When the (103) surface of Lu2Zn4HfO4S5 in I-4m2 is calculated with r2SCAN, the specific surface energy is 0.8 J/m^2.
We ran r2SCAN+rVV10 on Co2Ni5Ga4Sb4 in R3m and found that its compression modulus is 143 GPa.
We ran HSE06 on CuZn7Al7GeP8S8 in Cm and found that its bandgap calculated with spin–orbit coupling (SOC) is 1.71 eV, its mass density is 3.33 g/cm^3 and its decomposition energy ΔEd (compound minus competing phases) is 15 meV/atom.
We ran r2SCAN on the Co3SiN4(110) surface in Pmn2_1 and found that its electron work function is 5.0 eV.
When W3Co2SiC in Fd-3m is calculated with r2SCAN, the enthalpy of formation is -0.2 eV/atom.
When a neutral N vacancy in MnMoN2 in Pbcm (N-rich) is calculated with r2SCAN, the formation energy E_f is 2.3 eV.
When the (001) surface of ZrSb2 in Pnma is calculated with r2SCAN, the specific surface energy is 0.9 J/m^2.
We ran r2SCAN on L12 lanthanum tristannide in Pm-3m and found that its shear modulus μ is 24 GPa and its elastic modulus is 64 GPa. In the lab, it shows a Young's modulus of 64 GPa (nanoindentation).
When BaTi28Tc26Pd4 in P4/mmm is calculated with r2SCAN, the atomic volume is 16 Å³ per atom.
We ran r2SCAN on BaMn3Co8Ge3As2 in P-4m2 (remark: the magnetic order is undecided) and found that its maximum local moment m_max is 3.47 μB, its μ_0M_s is 1.05 T, its absolute spin polarisation at the Fermi level is 5 % and its energy by which FM order is favored over the best competing order is 1 meV per magnetic atom.
We ran the study of doping limits (r2SCAN+rVV10, against HSE06's band edges) on SnSi9 in P21 and found that its lowest Fermi level attainable by p-type doping, referenced to the VBM is -1.42 eV and its CBM energy minus n-type Fermi-level pinning energy is -0.94 eV.
We ran r2SCAN on NaHf4Zr2Al6C9Bi2 in P-3m1 and found that its net magnetization is 0.0 μB/atom.
We ran r2SCANh on GaTaMo2Te3 in P2_1/m and found that its calculated band gap is 0.3 eV.
We ran r2SCAN+rVV10 on the (101) surface of BaGeB2O6 in I4/m (remark: the crystal distorts in a learned potential) and found that its electron affinity (semilocal DFT) is 2.37 eV and its VBM depth below vacuum (semi-local functional) is 7.24 eV.
When Rb4Nb9O16 in Cm is calculated with r2SCAN, the enthalpy of formation is -2.5 eV/atom.
We ran r2SCAN on La2Rh3Si in R-3m and found that its net magnetization is 0.0 μB/atom.
When W2Al in P4/nmm is calculated with r2SCAN, the mass density is 14.11 g/cm^3, the decomposition energy ΔEd (compound minus competing phases) is 40 meV/atom, the cohesive energy is 6.57 eV/atom and the total DOS at the Fermi energy is 0.51 per eV per atom.
We ran HSE06 on InAlO3 in P6_3/mmc (carriers: electrons) and found that its me* (HSE06, lightest direction) is 0.30 m₀, its maximum eigenvalue of the electron effective mass tensor at the HSE06 level is 0.32 m₀, its assured HSE06 electron DOS effective mass is 0.30 m₀, its HSE06 conduction-band complexity factor is 1, its assured HSE06 conduction-band complexity factor is 1 and its HSE06 minimum direct CB1–CB2 splitting near the CBM is 1.47 eV.
When zinc-blende lithium bromide is calculated with r2SCAN+rVV10, the mass density is 2.95 g/cm^3, the decomposition energy ΔEd (compound minus competing phases) is 16 meV/atom and the cohesive energy is 3.27 eV/atom. Experimentally, LiBr (Fm-3m) has a density of 3464 kg/m³ (298 K) and a cohesive energy of 149 kcal/mol, or 3.231 eV per atom.
We ran r2SCAN+rVV10 on TaAlSi in Fdd2 and found that its compression modulus is 173 GPa.
When Cu2AuO4 in C2/m is calculated with r2SCAN (remark: the magnetic order is undecided), the maximum local moment m_max is 0.29 μB, the μ_0M_s is 0.00 T, the absolute spin polarisation at the Fermi level is 0.00 % and the energy by which FM order is favored over the best competing order is -1.3 meV per magnetic atom.
We ran r2SCAN on Sr12Bi11Cu12CmS36 in Pm and found that its mass density is 5.59 g/cm^3, its decomposition energy ΔEd (compound minus competing phases) is 12 meV/atom and its cohesive energy is 3.95 eV/atom.
When Fe3Ni6H8 in C2/m is calculated with r2SCAN, the atomic volume is 9 Å³ per atom.
We ran r2SCAN on rutile osmium dioxide (face: (0 0 1)) and found that its mean specific surface energy of the Wulff polyhedron is 1.70 J/m^2, its largest {hkl} Wulff area fraction is 33 %, its particle flatness (Wulff model) is 1.05, its elongation of the equilibrium crystal shape is 1, its Wulff shape sphericity Ψ is 0.95 and its energy of formation for a particle 5 nanometres in size is -0.906 eV/atom.
We ran r2SCAN on CsLa12Zn6Ge5AsO13 in P2/m and found that its enthalpy of formation is -2.4 eV/atom.
When Li2LaPt3 in P6/mmm is calculated with r2SCAN, the atomic volume is 17 Å³ per atom.
We ran HSE06 on double perovskite NaLa2TaO6 and found that its calculated smallest direct band-gap energy Eg,dir is 5.91 eV, its bandgap calculated with spin–orbit coupling (SOC) is 5.73 eV, its mass density is 6.89 g/cm^3 and its decomposition energy ΔEd (compound minus competing phases) is -2 meV/atom.
When ordered Sc0.25Ga0.75N in Cmcm (carriers: holes) is calculated with HSE06 with spin-orbit coupling where it matters, averaged at 300 K, over all directions, the avg. mh* at the HSE06 level is 1.48 m₀.
When Ho7FeI12 in R-3 is calculated with r2SCAN+rVV10, the atomic volume is 36 Å³ per atom. Experimentally, it has a volume of 35.89 Å³/atom (293 K, diffraction).
When Er8AgAl7O24 in P-1 is calculated with r2SCAN0, the enthalpy of formation is -3.5 eV/atom.
When Mg3Pt7Au4 in Cmmm is calculated with r2SCAN, the shear modulus μ is 56 GPa and the elastic modulus is 151 GPa.
When SrCa3Ni13 in R3m is calculated with r2SCAN, the mean specific surface energy of the Wulff polyhedron is 0.60 J/m^2, the largest {hkl} Wulff area fraction is 72 %, the particle flatness (Wulff model) is 4.88, the elongation of the equilibrium crystal shape is 1, the Wulff shape sphericity Ψ is 0.61 and the energy of formation for a particle 5 nanometres in size is 0.093 eV/atom.